First-principles data

crystal	symmetry	system	functional	remark	result	measured
Ca2ErTaO6	P21/c	-	r²SCAN, of the electrons alone, at long wavelengths	-	birefringence 0.024; refractive index 2.017	-
Cs7GeAs7S15	P1	-	HSE06	-	computed band gap 2.8 eV	-
(0001)-oriented Mo2N3 surface	P63/mcm	-	r²SCAN+rVV10	-	surface energy 2.6 J/m²	-
chalcopyrite Ga2AsP	I-42d	-	r2SCAN	-	net moment 0.0 μB per atom	-
Sc5SbSe4	Immm	-	r2SCAN	-	volume 21 Å³ per atom	-
LiY2SbO6	R3	-	HSE06	-	computed least direct gap 5.58 eV	-
orthorhombic CoTe2	-	-	r2SCAN	-	volume 22 Å³ per atom	volume 21.60 Å³/atom (diffraction)
Na2ZnSi2P4	P-4m2	-	r²SCAN+rVV10	-	volume 19 Å³ per atom	-
Ti2GaGeC	Pnma	-	r2SCAN	-	density 5.66 g/cm³; cohesive energy 5.42 eV/atom; states at Fermi level 0.329 per eV per atom	-
FrScTe2	C2/c	-	r2SCAN	-	computed least direct gap 2.16 eV	-
Mg3CdO4	Pm-3m	-	r2SCAN	-	net moment 0.0 μB per atom	-
Hf10CoSb5	I422	-	r2SCAN	the magnetic order is undecided	largest atomic moment 1.64 μB; magnetisation 0.05 T; size of the spin polarisation at Fermi level 3 %; lead of parallel spins over the best other order 0.0 meV per magnetic atom	-
Cu2Zn3Br8	P-4	-	HSE06	-	computed least direct gap 3.46 eV; computed band gap with spin-orbit coupling 3.19 eV	-
(312)-oriented MgZn2Cl6 surface	I212121	-	r²SCAN+rVV10	-	surface energy 0.3 J/m²	-
CdInI3	Pmma	-	optB88-vdW	-	volume 40 Å³ per atom	-
(110)-oriented Y2ZrN3 surface	I4/mmm	-	r2SCAN	-	surface energy 1.2 J/m²	-
CoIr3Ga2Al2	Pn-3m	-	r2SCAN	the magnetic order is undecided	largest atomic moment 1.15 μB; magnetisation 0.00 T; size of the spin polarisation at Fermi level 0.00 %; lead of parallel spins over the best other order -4 meV per magnetic atom	-
BaHf6N8	P-31m	-	r2SCAN	-	volume 17 Å³ per atom	-
HfSb	Cmcm	-	r2SCAN	the magnetic order is undecided	largest atomic moment 0.43 μB; magnetisation 0.00 T; size of the spin polarisation at Fermi level 0.00 %; lead of parallel spins over the best other order -1 meV per magnetic atom	-
Au3Zn (R2)	-	(110) surface plane	r2SCAN	-	surface energy 1.0 J/m²	-
Ca7MgZn8O16	P1	(1-10) surface	r2SCAN	-	surface energy 1.2 J/m²	-
HfSnN2	R3m	-	r2SCAN	-	bulk modulus 52 GPa	-
(100)-oriented As2SeS2 surface	C2/m	-	r²SCAN+rVV10	-	surface energy 0.2 J/m²	-
Ag7MnTiV7O8F32	P1	-	r2SCAN	-	shear modulus 13 GPa; Young's modulus 35 GPa	-
(11-20)-oriented SrAg35 surface	P-6m2	-	r2SCAN	-	work function 3.9 eV	-
(101)-oriented Mo5PtGe2 surface	I4/mcm	-	r2SCAN	-	surface energy 2.1 J/m²	-
Zn5SeS4	I-4	-	r²SCAN+rVV10	-	density 4.45 g/cm³; energy above competing phases 4 meV/atom; cohesive energy 3.28 eV/atom	-
Fe2O3	Pnnm	-	HSE06	-	computed least direct gap 4.14 eV; density 3.32 g/cm³	Fe2O3 (corundum, R-3c): smallest direct gap 2.58 eV (photoelectrochemical spectral response); Fe2O3 (α (hematite), R-3c): density 5.26 g/cm³
TlGaO3	Pnma	-	r2SCAN	-	net moment 0.0 μB per atom	-
(302)-oriented RhPdP surface	Pnma	-	r2SCAN	-	work function 4.8 eV	-
(11-20)-oriented TiBeGa surface	P63/mmc	-	r2SCAN	-	work function 4.8 eV	-
TmMoO4Cl	C2/m	-	r2SCAN	-	volume 17 Å³ per atom	-